A two-dimensional (2D) nanosheet of SnO2 (tin(IV) oxide) was studied in rSCAN, where its calculated lowest direct bandgap equals 3.982 eV.
Within HSEsol, BaSrHfTiO6 (space group F-43m) is found to have a calculated lowest direct bandgap of 3.948 eV.
In2SeS (space group R3m) (pressure: 2 GPa) was studied in HSE06@PBE, where its calculated lowest direct bandgap equals 1.040 eV.
Within HSE06, InN (indium mononitride) is found to have a calculated lowest direct bandgap of 0.563 eV. In experiments on it, the band gap is 0.7 eV (photoluminescence).
Within GW (G0W0 from PBE), SnGeS2 (space group Pmn21) is found to have a calculated lowest direct bandgap of 1.480 eV.
CaZn2O3 (space group R3) (pressure: 5 GPa) was studied in HSE06@PBE, where its calculated lowest direct bandgap equals 3.338 eV.
Within HSE06@PBE, GeSi5C6 (space group P3m1) is found to have a calculated lowest direct bandgap of 4.153 eV.
Within HSE06@PBE, AgAu3O2 (space group R-3m) (-1.5% (0001) biaxial strain) is found to have a calculated lowest direct bandgap of 1.957 eV.